Simulation summary

Ba₂BiTaO₆ (P4/mmm, tetragonal), at 7.5 gigapascals by revPBE -> computed bandgap 0.00 eV; vs lab value: Ba2BiTaO6 (R-3): band gap 3.2 eV (film, 40 nm, optical absorption)
Ga₂AlN₃ (P3m1, trigonal), +1.6% strain applied along the [0001] axis by PBEsol -> computed bandgap 2.17 eV; vs lab value: Ga2AlN3 (alloy, P63mc): band gap 4.09 eV (film, photoluminescence peak)